First-principles data

When SiC in No. 156 is calculated with DFT-HSE06, the computed band gap is 1.4 eV. When SiC (6H) is measured, the band gap is 3.02 eV (below 5 K).
We ran RPBE on the (010) surface of monoclinic HfO2 in P21/c (7.8 Å film) and found that its computed band gap is 1.7 eV. Experiment gives bulk HfO2 (P21/c) a band gap of 5.9 eV.
We ran SCAN on cubic Mg2Si and found that its computed band gap is 0.4 eV. Experimentally, Mg2Si (Fm-3m) has a band gap of 0.77 eV (extrapolated to 0 K).
When SnSb in No. 123 is calculated with DFT-PBEsol, the computed band gap is 0.0 eV. In the lab, SnSb (alloy, R-3m) shows a band gap of 0 eV (metallic, no gap).